DFT results

* V₄ZnCoO₈ in I4̄, #82: r²SCAN largest atomic spin magnetic moment 2.560 μB
* Al₅CuNi₂Ru₂ in P2/m, #10: PBE electronic density of states near the Fermi level (within about 0.2 eV) 0.350 states/eV per atom
* InS, atomically thin sheet: PBE ionization potential (IP) 5.74 eV
* BiSbBr in Cm, #8: PBE+D3(BJ) volumetric mass density 7.103 g/cm3, mean NN distance 2.823 Å, a-axis lattice constant 19.05 Å, b 4.234 Å, lattice parameter c 12.52 Å, β (conventional cell) 130.5 degrees
* marcasite-type RuSb2 in Pnnm: PET-MAD-S 1.6+D3(BJ) (machine-learned potential) (remark: without LO-TO splitting) highest phonon wavenumber at q = 0 (without LO–TO splitting) 243 1/cm
* MnSr₃Ge₅O₁₄ in P321, #150: PBE+U net spin moment 0.22 μ_B/atom
* AlB2-type MgB2 in P6/mmm, +4.5% uniaxial strain along [1-100]: PBE a-axis lattice constant 3.175 Å, lattice parameter c 3.508 Å, volumetric mass density 2.558 g/cm3, mean NN distance 2.033 Å, shortest bond length from Mg to its first coordination sphere 2.498 Å, largest Mg–ligand distance in the first coordination shell 2.564 Å [experimental value: unstrained MgB2 (P6/mmm): a = 3.085, c = 3.523 Å (polycrystal, XRD Rietveld refinement), density 2.62 g/cm³ (theoretical (X-ray) density)]
* CuAu-ordered AgInSe2 in P-4m2, +3% biaxial strain in the (110) plane, other dimensions held: MACE-MPA-0+D3(BJ) (machine-learned potential) frequency of the lowest Γ-point optical mode (negative values denote imaginary frequencies) 33.16 1/cm
* ordered Si₀.₅Ge₀.₅ in P6̄m2, #187, external pressure of 1.5 GPa: GFN1-xTB (tight binding) (remark: doubtful: the gap is so narrow that the bands may be crossed or inverted) calculated E_g (direct) 0.464 eV
* Pt2Pd2GeSi3 in Pm, +0.5% biaxial strain in the (001) plane: PET-OMAD-S (machine-learned potential) E_strain 0.523 meV per atom, ⟨σ_∥⟩ (tension positive) 1.097 GPa
* cubic perovskite YAlO3 in Pm-3m: PBEsol average electron effective mass 0.46 mₑ
* ordered Mg₀.₅Zn₀.₅O in P3m1, #156, +1% (0001) biaxial strain: PET-MAD-S 1.6 (machine-learned potential) V/N 11.9 Å³ per atom
* Mo3Cr3Si2 in R32, +1.5% uniaxial strain along [0001]: PBEsol average transverse strain -0.414 %
* C49 TiSi2 in Cmcm, +0.5% biaxial strain in the (010) plane: vdW-DF-C09 electronic density of states near the Fermi level (within about 0.2 eV) 0.272 states/eV per atom
* BaFe2TiO6 in R3, +2% uniaxial strain along [0001], other dimensions held: r²SCAN mean NN distance 2.018 Å, shortest bond length from O to its first coordination sphere 1.924 Å, largest O–ligand distance in the first coordination shell 2.213 Å
* Ni₃TeO₆ in R3, #146, -3% (0001) biaxial strain: PBEsol V/N 9.9 Å³ per atom [experimental value: unstrained Ni3TeO6 (R3): volume 10.37 Å³/atom (292 K, diffraction)]